First-principles data

## orthorhombic GaTlO2 in Ima2, orthorhombic
DFT-PBEsol results
mean atomic volume: 15.5 Å³ per atom

## cubic FeAc2NaO6 in Fm-3m, cubic
DFT-PBEsol results
remark: not the ground state
mean atomic volume: 12.3 Å³ per atom

## monoclinic C14H10N2 in P2_1/c, monoclinic
HSE06+D3(BJ) results
mean atomic volume: 9.1 Å³ per atom
observed: volume = 9.51 Å³/atom (296 K, diffraction)

## tetragonal CuAlTe2 (copper aluminum telluride) in I-42d, tetragonal
PET-OMat-S (machine-learned potential) results
mean atomic volume: 28.0 Å³ per atom

## tetragonal Ta2Si (ditantalum silicide) in I4/mcm, tetragonal, +1.6% uniaxial strain along [100]
HISS results
mean atomic volume: 15.9 Å³ per atom

## tetragonal CuNi2Rh4Co in P4mm, tetragonal
DFT-PBEsol results
mean atomic volume: 12.2 Å³ per atom

## orthorhombic PtSeO4 in Cmcm, orthorhombic, at 5 GPa
DFT (LDA) results
mean atomic volume: 10.8 Å³ per atom

## triclinic C20Cl14N4 in P-1, triclinic, at 3 GPa
r²SCAN+D3(BJ) results
mean atomic volume: 14.6 Å³ per atom

## Pd2NiGe4 in R-3m
DFT-PBEsol results
mean atomic volume: 16.2 Å³ per atom

## monoclinic Si5Ge6C in Pm, monoclinic, at 3 GPa
DFT-PBEsol results
mean atomic volume: 18.9 Å³ per atom

## orthorhombic Pb3InPd2 in Fmm2, orthorhombic
DFT-r2SCAN results
mean atomic volume: 22.8 Å³ per atom

## monoclinic PtV5 in C2/m, monoclinic
WC results
mean atomic volume: 13.4 Å³ per atom

## trigonal Zn3Hg3Se4Te2 in P3m1, trigonal, -1.5% uniaxial strain along [0001]
DFT-PBEsol results
mean atomic volume: 27.3 Å³ per atom

## triclinic Sn2Te3 in P1, triclinic, -0.5% biaxial strain in the (001) plane
PET-OMat-S (machine-learned potential) results
mean atomic volume: 33.9 Å³ per atom

## K2NiF4-type Ca2SiO4 in I4/mmm
DFT (LDA) results
mean atomic volume: 10.3 Å³ per atom
observed: Ca2SiO4 (P21/c): volume = 12.24 Å³/atom (diffraction)

## monoclinic Sn7HfB4N4 in Cm, monoclinic
PET-OMat-S (machine-learned potential) results
mean atomic volume: 17.2 Å³ per atom